Sr2CuO2I in R-3m, -2.4% biaxial strain in the (0001) plane
functional: DFT (LDA)
calculated minimum direct energy gap: 2.527 eV

silver scandium aluminum selenide AgSc<sub>4</sub>AlSe<sub>8</sub> in #111, uniaxially strained by +2.4% along [100]
functional: DFT-r2SCAN
calculated minimum direct energy gap: 1.941 eV

C<sub>6</sub>H<sub>14</sub>P<sub>4</sub>O<sub>4</sub>Te<sub>2</sub> in #2, (001) plane strained biaxially by +2.4%
functional: HSE06+D3(BJ)
calculated minimum direct energy gap: 1.298 eV
m<sub>h</sub>* (harmonic average over directions): 2.253 m₀

Tl<sub>2</sub>H<sub>4</sub>AsPO<sub>8</sub> in #5, fixed Cs<sub>2</sub>H<sub>4</sub>AsPO<sub>8</sub> cell
functional: optB88-vdW
calculated minimum direct energy gap: 4.270 eV

sinoite (disilicon dinitride oxide), under +3.6% shear between [100] and [001]
functional: WC
calculated minimum direct energy gap: 5.005 eV

kesterite Ag<sub>2</sub>ZnSiS<sub>4</sub>, (001) in-plane biaxial strain of -4.5%, no out-of-plane cell relaxation
functional: DFT-r2SCAN
calculated minimum direct energy gap: 2.597 eV
experimental value: unstrained Ag2ZnSiS4 (Pc): optical gap 3.28 eV

strontium indium tin oxide SrIn<sub>2</sub>SnO<sub>6</sub> in #148
functional: MS1
calculated minimum direct energy gap: 2.857 eV

TeSeO4 in Ima2, -4.5% biaxial strain in the (100) plane, other dimensions held
functional: DFT-HSE06
calculated minimum direct energy gap: 4.042 eV

CdInGaGeN<sub>4</sub> in #82, uniaxially strained by -3% along [100]
functional: SOGGA11-X
calculated minimum direct energy gap: 3.642 eV

alpha-carbon monoxide in #198
functional: r²SCAN50
calculated minimum direct energy gap: 11.56 eV

magnesium cadmium mercury selenide MgCd<sub>2</sub>Hg<sub>2</sub>Se<sub>5</sub> in #119, (001) plane strained biaxially by +0.8%
functional: DFT-HSE06
calculated minimum direct energy gap: 0.979 eV
E<sub>strained</sub> − E<sub>unstrained</sub>: 0.305 meV atom⁻¹
mean biaxial stress (tension positive): 0.362 GPa

magnesium zinc mercury arsenide Mg<sub>4</sub>ZnHgAs<sub>4</sub> in #156, uniaxially strained by -1.5% along [0001]
functional: DFT-HSE06
calculated minimum direct energy gap: 0.896 eV
median of the energy distribution of optical transitions: 4.024 eV
E<sub>strained</sub> − E<sub>unstrained</sub>: 1.356 meV atom⁻¹
stress along the uniaxial loading direction (positive for tension): -1.417 GPa

rubidium potassium copper phosphide RbKCuP in #11
functional: MVS
calculated minimum direct energy gap: 1.447 eV

Sr3TaN3 in Cmcm
functional: DFT-HSE06
calculated minimum direct energy gap: 1.744 eV

Sb2S7 in P-1, -3% biaxial strain in the (001) plane
functional: LAK
calculated minimum direct energy gap: 1.500 eV

InSeO3F in P-1, no. 2, on the lattice of ScSeO3F
functional: DFT-HSE06
calculated minimum direct energy gap: 4.930 eV
median of the energy distribution of optical transitions: 10.14 eV

AgCuIn2S4 in I-42m, +3.38% shear strain between [001] and [110]
functional: SCAN
calculated minimum direct energy gap: 0.270 eV

ilmenite CdSnO3 in R-3, +2.4% uniaxial strain along [1-100], other dimensions held
functional: DFT-HSE06
calculated minimum direct energy gap: 2.727 eV
E<sub>strained</sub> − E<sub>unstrained</sub>: 6.242 meV atom⁻¹
stress along the uniaxial loading direction (positive for tension): 6.298 GPa
experimental value: unstrained CdSnO3 (ilmenite, R-3): band gap 3.07 eV

Hg<sub>3</sub>SbI<sub>3</sub> in #6
functional: WC
calculated minimum direct energy gap: 0.312 eV

strontium platinum chloride SrPtCl<sub>6</sub> in #166
functional: DD-RSH-CAM
calculated minimum direct energy gap: 3.778 eV

ordered Sc<sub>0.2</sub>Al<sub>0.8</sub>N in #71
functional: MGGAC
calculated minimum direct energy gap: 2.896 eV
experimental value: Sc0.2Al0.8N (wurtzite, P63mc): band gap 5.4 eV (film, optical absorption)

chalcopyrite silver gallium telluride
functional: DFT-HSE06
calculated minimum direct energy gap: 1.188 eV
experimental value: band gap 1.32 eV (chalcopyrite, 298 K, direct)

GaAs<sub>5</sub>Se<sub>6</sub>Te<sub>3</sub> in #156, (0001) plane strained biaxially by -1.5%
functional: GW (G0W0@HSE06)
remark: doubtful: the result may have an error that comes from the set-up or the analysis
calculated minimum direct energy gap: 0.936 eV

Pb<sub>3</sub>Si<sub>3</sub>N<sub>8</sub> in #174, (0001) in-plane biaxial strain of +1.6%, no out-of-plane cell relaxation
functional: GW (G0W0@r²SCAN)
calculated minimum direct energy gap: 0.891 eV

C<sub>9</sub>H<sub>5</sub>N in #2, (001) in-plane biaxial strain of +1.5%, no out-of-plane cell relaxation
functional: DFT (LDA)
remark: doubtful: a control may not isolate what it is meant to, or may not be quite as described
calculated minimum direct energy gap: 2.903 eV

Sr<sub>3</sub>As<sub>2</sub>O<sub>8</sub> in #166
functional: HSE06@PBE
calculated minimum direct energy gap: 6.101 eV

BaPbAl<sub>4</sub>Se<sub>4</sub>Te<sub>4</sub> in #21
functional: evGW0@r²SCAN
calculated minimum direct energy gap: 2.835 eV
median of the energy distribution of optical transitions: 5.497 eV

C<sub>14</sub>H<sub>8</sub>O<sub>2</sub> in #14
functional: GW (G0W0@PBEsol)
calculated minimum direct energy gap: 4.731 eV

Sr3PbS4 in P4/mmm, on the lattice of Sr3CaS4
functional: DFT-HSE06
calculated minimum direct energy gap: 1.800 eV

C4H5BrN2O in P-1, at 3 GPa
functional: r²SCAN+D3(BJ)
calculated minimum direct energy gap: 3.735 eV

Mo<sub>4</sub>SSe<sub>3</sub>Te<sub>4</sub> in #8, external pressure of 2 GPa
functional: rev-vdW-DF2
calculated minimum direct energy gap: 0.937 eV

Sc2ZnGeO5 in P3m1
functional: B3PW91
calculated minimum direct energy gap: 3.642 eV
median of the energy distribution of optical transitions: 7.969 eV